Al1 B1 N2 in #156, (0001) plane strained biaxially by -4.5% by PET-MAD-S 1.6 (machine-learned potential) -> mean atomic volume 8 Å³ per atom
Hg2Ga2Se3Te in P3m1 by PBE+D3 (remark: doubtful: it includes the strain energy of another functional's geometry) -> formation energy -0.1 eV/atom
WSiGe in P3212 by MACE-MPA-0 (machine-learned potential) -> mean atomic volume 14 Å³ per atom
As1 Nb1 P1 Ta1 in #44, (010) plane strained biaxially by -1.2% by PBEsol -> density of states within about 0.2 eV of the Fermi energy 0.145 states/eV per atom, strain-induced change in total energy 4.323 meV atom⁻¹, ⟨σ∥⟩ (tension positive) -3.492 GPa
ordered Al₀.₆₂₅Ga₀.₃₇₅N in #81 by PBE+D3(BJ) -> calculated Eg 3.1 eV
ordered Cd₀.₅Zn₀.₅Se in #160, keeping the MgZnSe₂ lattice by PW91 -> calculated Eg 0.8 eV [observed: unstrained Cd0.5Zn0.5Se (alloy, F-43m): band gap = 2.1 eV (experimental value quoted from Adachi's 2009 compilation)]
cubic zirconium mononitride by rev-vdW-DF2 -> density of states within about 0.2 eV of the Fermi energy 0.332 states/eV per atom, ⟨vF⟩ 10.27 10⁵ m/s, Voigt–Reuss–Hill shear modulus 155.6 GPa, VRH-averaged elastic modulus E 388.5 GPa, C11 560.1 GPa, C12 106.3 GPa [observed: shear modulus = 160 GPa, Young's modulus = 495 GPa (fcc), C11 = 471 GPa (295 K, neutron scattering), C12 = 88 GPa (rock salt)]
Ge1 O8 Si1 Sn2 in #35, (010) plane strained biaxially by +1.5% by MACE-MPA-0 (machine-learned potential) -> mean atomic volume 11 Å³ per atom
Mn1 Te2 Zr6 in #189 by PBEsol -> total magnetic moment per atom 0.1 μB/atom
Ru7Pt3 in Amm2 by PET-MAD-S 1.6 (machine-learned potential) -> formation energy 0.0 eV/atom
ordered W₀.₈Mo₀.₂ in #166 by PBEsol -> density of states within about 0.2 eV of the Fermi energy 0.459 states/eV per atom
K2MgHfO4 in C2/m, -2% uniaxial strain along [001] by PBEsol -> strain-induced change in total energy 2.854 meV atom⁻¹, stress along the uniaxial loading direction (positive for tension) -3.307 GPa
Al3 As4 Ga2 P1 in #160 by SevenNet-0 (machine-learned potential) -> Voigt–Reuss–Hill shear modulus 32.26 GPa, VRH-averaged elastic modulus E 83.47 GPa, C11 115.8 GPa, C12 47.03 GPa, C13 40.72 GPa, C33 118.8 GPa
cadmium(II) chloride in #115 by PBE+D3(BJ) -> ρ_calc 3.572 g cm⁻³, average nearest-neighbour interatomic distance 2.496 Å, lattice constant a 4.048 Å, cell length c 5.200 Å, minimum distance from Cd to any other atom 2.496 Å [observed: CdCl2 (hexagonal, R-3m): density = 4.047 g/cm³ (298 K)]
Mo2 S5 Se3 W2, ultrathin sheet, uniaxial strain εyy = +1.2%, y in-plane and ⊥ shortest lattice vector by HSE06@PBE -> calculated lowest direct bandgap 2.064 eV
ordered Ge₀.₃₇₅Si₀.₆₂₅ in #8 by GFN1-xTB (tight binding) -> lowest zone-center optical phonon frequency (negative if imaginary) 69.02 cm⁻¹
Ti4Al2CN in P-3m1, -1% biaxial strain in the (0001) plane by PBEsol -> lattice constant a 2.974 Å, cell length c 13.64 Å, ρ_calc 4.316 g cm⁻³, average nearest-neighbour interatomic distance 2.256 Å, shortest C nearest-neighbour distance 2.072 Å, distance from carbon to the furthest atom in its first coordination sphere 2.072 Å [observed: unstrained Ti2AlC0.5N0.5 (alloy, 211 MAX phase, P63/mmc): density = 4.2 g/cm³]
BaTi2Sb2S in P4/mmm, +0.8% uniaxial strain along [001] by PBEsol -> mean atomic volume 24 Å³ per atom
Mo1 N4 W2 Zr1 in #10, -0.8% [100] uniaxial strain by PBE (remark: doubtful: the k-mesh, or the interpolation on it, may be too coarse) -> density of states within about 0.2 eV of the Fermi energy 0.407 states/eV per atom
Mo2 S8 Ta1 W1 in #156 by r²SCAN+rVV10 (remark: doubtful) -> density of states within about 0.4 eV of the Fermi energy 0.166 states/eV per atom
tetragonal barium titanium oxide, P = 4 GPa by PBE -> mean atomic volume 13 Å³ per atom [observed: BaTiO3 (P4mm) at ambient pressure: volume = 12.81 Å³/atom (298 K, diffraction)]
H2 O1 Pb8 Sb4 in #139 by PBEsol -> density of states within about 0.4 eV of the Fermi energy 0.288 states/eV per atom
Ga1 In1 O6 Sc2 in #146, -1.5% [11̄00] uniaxial strain by r2SCAN -> lattice constant a 5.236 Å, cell length c 14.23 Å, ρ_calc 5.406 g cm⁻³, average nearest-neighbour interatomic distance 2.015 Å, shortest Ga nearest-neighbour distance 1.950 Å, distance from gallium to the furthest atom in its first coordination sphere 2.100 Å
Ca2 O9 Sr1 Ti3 in #65, P = 4 GPa by r2SCAN -> mean atomic volume 11 Å³ per atom
Pt3 Ru5 in #25, +2% [100] uniaxial strain by PBE -> lattice constant a 2.810 Å, lattice parameter b 4.357 Å, cell length c 9.537 Å, ρ_calc 15.51 g cm⁻³, average nearest-neighbour interatomic distance 2.684 Å, shortest Pt nearest-neighbour distance 2.678 Å
ordered In₀.₆Al₀.₄N in #160 by PBE -> lattice constant a 3.378 Å, cell length c 41.91 Å, ρ_calc 5.634 g cm⁻³, average nearest-neighbour interatomic distance 2.006 Å
potassium iodide in #221 by MS2 -> mean atomic volume 39 Å³ per atom [observed: KI (Fm-3m): volume = 44.09 Å³/atom (diffraction)]
Bi2 Mn1 Se4 in #12, (001) plane strained biaxially by -1.5% by r2SCAN -> max. atomic spin moment ms 4.343 μ_B [observed: unstrained Bi2 Mn1 Se4 (C2/m): ordered moment = 3.45 μB (single crystal, for Mn, 4.2 K, single-crystal neutron diffraction)]
Cu3PBi in Pmm2 by PET-OMat-S (machine-learned potential) -> lowest zone-center optical phonon frequency (negative if imaginary) 54.45 cm⁻¹
lanthanum hexaboride in #221, (111)-plane biaxial strain: -3%, cell clamped out of plane by PBEsol -> density of states within about 0.2 eV of the Fermi energy 0.124 states/eV per atom, strain-induced change in total energy 26.14 meV atom⁻¹, ⟨σ∥⟩ (tension positive) -14.53 GPa
Al2 Ba1 Nb2 O12 Sr3 in #107 by SevenNet-l3i5 (machine-learned potential) -> mean atomic volume 13 Å³ per atom
Al2 Bi1 La1 O6 in #121, -1% [001] uniaxial strain by r2SCAN -> lattice constant a 5.342 Å, cell length c 7.540 Å, ρ_calc 7.684 g cm⁻³, average nearest-neighbour interatomic distance 2.014 Å, shortest La nearest-neighbour distance 2.507 Å, distance from lanthanum to the furthest atom in its first coordination sphere 2.847 Å